{"formula": "laurite (ruthenium disulphide)", "experiment": "volume 14.72 Å³/atom (diffraction)", "xc": "DFT-PBEsol", "volume [Å³ per atom]": 14}
{"formula": "monoclinic TiSn3S4Te4", "sg": "C2/m, No. 12", "xc": "DFT-PBEsol", "volume [Å³ per atom]": 27}
{"formula": "orthorhombic ScZnAlO4", "sg": "Imma, No. 74", "xc": "DFT-PBEsol", "volume [Å³ per atom]": 11}
{"formula": "monoclinic Cs6InAs3", "sg": "P2_1/m, No. 11", "experiment": "volume 39.83 Å³/atom (diffraction)", "xc": "PET-OMat-S (machine-learned potential)", "volume [Å³ per atom]": 43}
{"formula": "monoclinic La2ScLuO6", "sg": "Pm, No. 6", "xc": "SevenNet-l3i5+D3(BJ) (machine-learned potential)", "volume [Å³ per atom]": 14}
{"formula": "cubic Sn5Si3", "sg": "P-43m, No. 215", "xc": "DFT-PBE", "volume [Å³ per atom]": 30}
{"formula": "monoclinic In3GaN4", "sg": "C2/m, No. 12", "xc": "PET-OMat-S (machine-learned potential)", "volume [Å³ per atom]": 12}
{"formula": "monoclinic Ba2LaNbO6", "sg": "C2/m, No. 12", "experiment": "volume 16.10 Å³/atom (diffraction)", "xc": "SevenNet-l3i5+D3(BJ) (machine-learned potential)", "volume [Å³ per atom]": 16}
{"formula": "alpha-germanium", "experiment": "volume 22.64 Å³/atom (298 K, diffraction)", "xc": "GFN1-xTB (tight binding)", "volume [Å³ per atom]": 24}
{"formula": "CoNiSi2", "sg": "Pmn21", "xc": "DFT (LDA)", "volume [Å³ per atom]": 11}
{"formula": "tetragonal BaTiSO2", "sg": "P4/mmm, No. 123", "xc": "BLYP", "volume [Å³ per atom]": 17}
{"formula": "scheelite-type strontium molybdate", "sg": "I4_1/a, No. 88", "experiment": "volume 14.55 Å³/atom (diffraction)", "xc": "SevenNet-l3i5 (machine-learned potential)", "volume [Å³ per atom]": 15}